Calculated properties

Within revTPSS, Sr-åkermanite (Sr2MgSi2O7) (space group P-421m) is found to have an atomic volume of 14.0 A^3/atom. Experiment gives it a volume of 13.81 Å³/atom (293 K, diffraction). L21 MnFe2Si was studied in r²SCAN, where its atomic volume equals 10.8 A^3/atom. In the lab, it shows a volume of 10.92 Å³/atom (diffraction). Cu2PbO2 (space group C2/c) was studied in BEEF-vdW, where its atomic volume equals 16.3 A^3/atom. Experimentally, it has a volume of 15.08 Å³/atom (diffraction). Within vdW-DF3-opt2, TaBiO4 (space group Pnna) is found to have an atomic volume of 13.9 A^3/atom. As measured, it has a volume of 13.72 Å³/atom (diffraction). In2SrAs2 (space group P6_3/mmc) was studied in PBE, where its atomic volume equals 29.4 A^3/atom. rock salt YbS (space group Fm-3m) was studied in PBEsol, at 300 K with vibrations, on the crystal relaxed again in that, where its atomic volume equals 20.7 A^3/atom. As measured, it has a volume of 22.87 Å³/atom (diffraction). Cu3YBa2O7 (space group Pmmm) was studied in SCAN, where its atomic volume equals 13.2 A^3/atom. Experiment gives it a volume of 13.24 Å³/atom (diffraction). Within rVV10, γ-Ni is found to have an atomic volume of 11.1 A^3/atom. As measured, Ni (Fm-3m) has a volume of 10.94 Å³/atom (293 K, diffraction). Within vdW-DF3-opt2, BaSn5 (space group P6/mmm) is found to have an atomic volume of 29.9 A^3/atom. C14 Laves phase Cr2Ti was studied in B3LYP, where its atomic volume equals 13.6 A^3/atom. Experimentally, it has a volume of 14.05 Å³/atom (diffraction). Bi2Rb (space group Fd-3m) was studied in AM05, where its atomic volume equals 36.1 A^3/atom. Within RPBE, C15 GdFe2 (space group Fd-3m) is found to have an atomic volume of 17.1 A^3/atom. Heusler AlVMn2 (space group Fm-3m) was studied in r²SCAN, where its atomic volume equals 13.9 A^3/atom. Within vdW-DF2, Sn3HgCs2Se8 (space group P2_12_12_1) is found to have an atomic volume of 38.0 A^3/atom. When Sn3HgCs2Se8 (P212121) is measured, the volume is 33.20 Å³/atom (293 K, diffraction). Within PBEsol, Ga5Dy3O12 (space group Ia-3d) is found to have an atomic volume of 11.5 A^3/atom. As measured, it has a volume of 11.65 Å³/atom (300 K, diffraction). B1 CaTe was studied in PBE+D3, where its atomic volume equals 31.1 A^3/atom. When it is measured, the volume is 31.93 Å³/atom (diffraction).